DFT results

DFT (r2SCAN) predicts that Ge1 In1 Te3 (P21/m) has a formation energy per atom of -0.16 eV/atom.

optB88-vdW gives a (110) film of CaMgAuIn (about 12 Å thick (on the ordered crystal's own axes), with Zn for the outermost In) a calculated band-gap energy of 0.00 eV.

DFT (PBEsol) predicts that a (110) film of Al2PAs (about 8 Å thick, with N for the outermost As) has an average distance from each atom to its closest neighbor of 2.116 angstrom, a vertical distance between the top and bottom atoms of 6.056 angstrom and a first-neighbor distance from a substitutional site to the film's host atoms of 1.870 angstrom.

DFT (r2SCAN) gives MgCoO3 (R-3) a highest spin magnetic moment among all atomic sites of 0.704 μ_B.

hybrid DFT (HSE06) predicts that a (100) slab of Ba1 Ga3 Pt1 (film thickness ~11 Å) has a calculated band-gap energy of 0.00 eV.

MS-PBEl predicts that Cu substituting for Ru in Ta2RuSi2 (C2/m) (1 in 6) has a calculated electronic gap between occupied and empty levels of 0.000 eV.

hybrid DFT (HSE06) gives the Cl2 Li1 O4 Sb3(110) surface (Amm2) (3.7 Å thick) a γ_surf of 0.26 J/m².

r2SCAN+rVV10 predicts that the neutral Si_C defect (next to 1 C) in C1 Si1 (Amm2) (supercell size: 48 atoms, chemical potential limit: C-rich) (remark: doubtful: the cell isn't fully relaxed) has a defect formation enthalpy ΔHf of 0.89 eV.

hybrid DFT (HSE06) predicts that BaSbGaS4 (P21/m) has a calculated largest spacing between adjacent energy levels near the Fermi level of 2.886 eV and a calculated electronic gap between occupied and empty levels of 2.886 eV.

HSE12 gives Ni2 Pd1 Pt2 Ru1 (I-4m2) a calculated band-gap energy of 0.00 eV.

hybrid DFT (HSE06) gives the Sb_Sn defect (next to 3 In, 4 Ni and 2 Rh) in In3 Ni5 Rh1 Sn3 (Pmm2) (1 out of 6) a DOS near EF (about ±0.4 eV) of 0.367 states/eV per atom.

DSH gives the neutral V_Al defect (site 2 of 2) in Al2 Be1 Te4 (I-4) (cell size N_atoms = 35) a net magnetic moment of the simulation cell (spin only) of 1 μ_B and a highest spin magnetic moment among all atomic sites of 0.173 μ_B.

r2SCAN+SOC predicts that the Cu1 Pt4(110) surface (I4/m) (8.6 Å thick) has an E_vac − EF of 5.41 eV.

optB88-vdW gives the Hg_Cd defect (site 1 of 3) in Cd3 Se2 Te4 Zn3 (P3m1) (1 out of 12) (remark: doubtful: it includes the strain energy of another functional's geometry) a substitution energy of 0.80 eV.

rVV10 predicts that a free-standing 2D crystal of Ga1 In1 Se3 (C2/m) (number of layers: 1) has a cleaving energy of 0.38 J/m².

DFT (r2SCAN) gives the C1 Hf2 Ni1(001) surface (Cmcm) (8.4 Å thick) an average distance from each atom to its closest neighbor of 2.289 angstrom, a slab thickness d between the centres of the outermost atoms of 7.212 angstrom and a shortest interatomic distance d_min of 2.111 angstrom.

DFT (r2SCAN) predicts that the neutral V_In defect in Ag1 Ga9 In2 (P4/mmm) (cell size N_atoms = 24) has an average outward movement of the atoms coordinating the defect site of -0.166 angstrom and a maximum displacement of a host atom from its unrelaxed position of 0.548 angstrom.

DFT (r2SCAN) gives Al4 Ir2 Rh1 Ti1 (R-3m) (remark: not the ground state) a DOS near EF (about ±0.4 eV) of 0.449 states/eV per atom, a spin polarization near the Fermi level of 58.30 % and a highest spin magnetic moment among all atomic sites of 1.179 μ_B.

DFT (LDA) predicts that a (001) slab of Ir1 Rh2 (film thickness ~11 Å) has an E_vac − EF of 5.39 eV.

DFT (r2SCAN) gives the neutral V_Cu defect in Bi2 Cu1 Fe1 O6 (R3) (40-site supercell, all Δμ = 0 relative to the elemental phases) (remark: not the ground state; doubtful) a defect formation enthalpy ΔHf of 2.12 eV.

vdW-DF3-opt2 gives the Au1 Zn5(100) surface (P21/m) (7.7 Å thick) (remark: doubtful: it includes the strain energy of another functional's geometry) a γ_surf of 1.10 J/m².

r2SCAN+rVV10 gives a free-standing 2D crystal of Ge1 O1 (Pmn21) (layer count 2) a calculated band-gap energy of 2.24 eV.

MS-B86bl gives the Pu(010) surface (Fddd) (12.4 Å thick) an E_vac − EF of 2.90 eV.

hybrid DFT (HSE06) predicts that a free-standing 2D crystal of Mn2 S6 Ta1 (C2/m) (layer count 2) has a calculated band-gap energy of 0.00 eV.

mBEEF predicts that Ag3 Bi3 S8 Zr1 (R-3m) (remark: doubtful: it includes the strain energy of another functional's geometry) has a formation energy per atom of -0.52 eV/atom.

DFT (r2SCAN) predicts that the Al2 Cu5(10-11) surface (R-3m) (11.5 Å thick) (remark: doubtful: a label or description may not fit the structure that was computed) has an E_vac − EF of 4.34 eV.

DFT (PBEsol) predicts that Be1 Na1 P1 (P4/nmm) has a hole effective mass (harmonic mean over directions) of 0.360 m_e, a G_VRH of 38.14 GPa, a Hill Young's modulus EH of 92.32 GPa, an elastic modulus C11 of 137.4 GPa and an elastic modulus C12 of 22.67 GPa.

DFT (PBEsol) gives the In_Sr defect in O4 Sn1 Sr2 (Cmce) (1 out of 8) a calculated largest spacing between adjacent energy levels near the Fermi level of 1.744 eV and a calculated electronic gap between occupied and empty levels of 0.000 eV. When undoped O4 Sn1 Sr2 (Cmce) is measured, the optical gap is 4.6 eV (roughly, at an unstated temperature, by optical absorption).

hybrid DFT (HSE06) gives rock-salt SrO a calculated largest spacing between adjacent energy levels near the Fermi level of 4.763 eV and a calculated electronic gap between occupied and empty levels of 4.763 eV. As measured, it has a band gap of 5.9 eV (rock-salt).

MACE-MPA-0 (machine-learned potential) predicts that Cu1 Ge2 La1 Ni1 (P4/nmm) has a G_VRH of 47.00 GPa, a Hill Young's modulus EH of 120.3 GPa, an elastic modulus C11 of 157.9 GPa, an elastic modulus C12 of 40.91 GPa, an elastic modulus C13 of 67.78 GPa and an elastic modulus C33 of 151.4 GPa.

DFT (LDA) predicts that ordered NaTa0.5Nb0.5O3 (R3) has an average electron effective mass of 0.62 m_e.

DFT (r2SCAN) gives Ag2 Be1 Se4 Si1 (I-4) a volume per atom of 22.4 Å³/atom.